KLiCu2Br4 (I222), (001) surface, 8.3 Å film / hybrid DFT (HSE06) / ⟨d_NN⟩: 2.461 angstrom / slab thickness between the outermost nuclei: 7.260 angstrom / separation of the closest pair of atoms: 2.270 angstrom
Sc₃Ir₂In₃, (10-10) slab, film thickness ~13 Å, plane indexed on the ordered lattice / mBEEF / vacuum work function: 3.58 eV
PtSi (I4/mcm), (100) surface, 8.2 Å film / AM05 (remark: doubtful: it includes the strain energy of another functional's geometry) / surface formation energy: 1.31 J/m²
calcite-type TiBO₃ (R-3c, #167), neutral O vacancy defect (Vac_O), calculated in a cell of 40 atoms / DFT (r2SCAN) (remark: doubtful: the cells may be in different spin or electronic states, so their differences needn't come from the stated change) / near-Fermi-level density of states (DOS, window half-width ≈ 0.4 eV): 0.164 states/eV per atom
InGa₂Al₅N₈ (Pmm2, #25), neutral N vacancy defect (Vac_N) (site 3 of 6), 32 atoms per supercell, pure elements as reference / DFT-LDA (remark: doubtful: it includes the strain energy of another functional's geometry) / E_form: 4.37 eV
In2Al3P2As3 (Imm2) / DFT (PBEsol) / formation energy from the elements: -0.36 eV atom⁻¹
Co₃Si (Cmcm, #63) / DFT-LDA / near-Fermi-level density of states (DOS, window half-width ≈ 0.2 eV): 0.900 states/eV per atom / spin polarization P close to the Fermi level: -45.70 % / largest atomic spin magnetic moment: 1.401 Bohr magnetons
Y₂ZnIn(110) surface (P4/mmm, #123), d_slab = 7.6 Å / r2SCAN+SOC / vacuum work function: 3.72 eV
Ti₂NbIn(110) surface (P4/mmm, #123), d_slab = 4.7 Å / MS1 / vacuum work function: 4.41 eV
Rh₂Si(001) surface (Pnma, #62), d_slab = 11.1 Å / HSEsol / theoretical band gap: 0.00 eV
CaOBr (C2/m, #12), atomically thin sheet, 3-layer stack / DFT (r2SCAN) (remark: doubtful) / m_e*: 0.90 m_0
La2WN4 (Fddd), (001) surface, 16.4 Å film / hybrid DFT (HSE06) / theoretical direct band gap: 2.139 eV
PtBiSb(001) surface (P2₁3, #198), d_slab = 9.9 Å / GAM / near-Fermi-level density of states (DOS, window half-width ≈ 0.2 eV): 0.434 states/eV per atom
Sc₃Au₂Cu(110) surface (P4/mmm, #123), d_slab = 9.4 Å / DFT (r2SCAN) / near-Fermi-level density of states (DOS, window half-width ≈ 0.2 eV): 0.846 states/eV per atom
Ba4PdP2 (I-42d), Co substituting for Pd, 1 in 4 / hybrid DFT (HSE06) (remark: doubtful: the moment doesn't fit the electron count, so bands are partly filled on this k-mesh) / theoretical largest gap near E_F: 0.900 eV / theoretical occupied-unoccupied gap: 0.000 eV / total magnetization of the cell: 2 Bohr magnetons / largest atomic spin magnetic moment: 1.986 Bohr magnetons
In2GaAlAs4 (I-42m), Pb substituting for Ga, 1 in 5 / DFT (PBEsol) (remark: doubtful) / substitution energy: 1.24 eV
Ba₄SbI₅ (C2/m, #12) / DFT (r2SCAN) / theoretical direct band gap: 1.708 eV
In₃Al₃As₂Sb₄ (Cm, #8) / vdW-DF2 / theoretical occupied-unoccupied gap: 0.000 eV
Pd₇ZnSb₂As₂(001) surface (I4/mmm, #139), d_slab = 14.9 Å / DFT (r2SCAN) (remark: doubtful) / near-Fermi-level density of states (DOS, window half-width ≈ 0.2 eV): 0.450 states/eV per atom
Mo2CoNi (I4/mmm) / DFT (PBEsol) / magnetization M: 0.14 μB/atom
Ti2Cr2CN3 (R-3m) / DFT (r2SCAN) / near-Fermi-level density of states (DOS, window half-width ≈ 0.2 eV): 0.460 states/eV per atom / spin polarization P close to the Fermi level: 31.91 % / largest atomic spin magnetic moment: 2.351 Bohr magnetons
CsGdS2 (R-3m), neutral Cs vacancy, 28-atom cell / DFT (PBEsol) / total magnetization of the cell: 48 Bohr magnetons / largest atomic spin magnetic moment: 6.921 Bohr magnetons
La2InGe (Amm2), (110) surface, 9.4 Å film / DFT (PBEsol) / vacuum work function: 3.31 eV
Ba₂SrCaS₄ (P2/m, #10), Se substitutional on S (Se_S) (next to 3 Ba, 2 Ca and 1 Sr), 12.5% Se-doped / mBJ / theoretical largest gap near E_F: 3.219 eV / theoretical occupied-unoccupied gap: 3.219 eV
BaAl₂Ti₂O₈(10-11) surface (P-3, #147), d_slab = 8.2 Å / DFT (PBEsol) / theoretical direct band gap: 4.240 eV
Ge4Zn2O4Br3Cl (P1) / r2SCAN+rVV10 / m_e*: 0.50 m_0
AlSiP₃ (Pnma, #62) / PET-OMAD-S (machine-learned potential) / formation energy from the elements: -0.34 eV atom⁻¹
CaPd₂PAs (I4mm, #107), Si substitutional on As (Si_As), 1 out of 9 / DFT (r2SCAN) / near-Fermi-level density of states (DOS, window half-width ≈ 0.4 eV): 0.384 states/eV per atom
V6Mo5Ir (Immm), neutral V vacancy (8-fold site), 24-atom cell / r2SCAN+D3(BJ)+SOC / near-Fermi-level density of states (DOS, window half-width ≈ 0.4 eV): 0.705 states/eV per atom
tetragonal LaVO4 (I41/amd), Sr substituting for V, 1 in 6 / r2SCAN+D3(BJ) / theoretical largest gap near E_F: 1.190 eV / theoretical occupied-unoccupied gap: 0.632 eV [lab value: undoped LaVO4 (monoclinic monazite, P21/c): band gap 3.5 eV (powder)]
Zr₆Ru₅Pd (Immm, #71) / DFT (r2SCAN) / V/N: 17.5 A^3/atom
Cs₂AuCdO(010) surface (P2₁/m, #11), d_slab = 9.7 Å / DFT (r2SCAN) / electron affinity (EA): 1.87 eV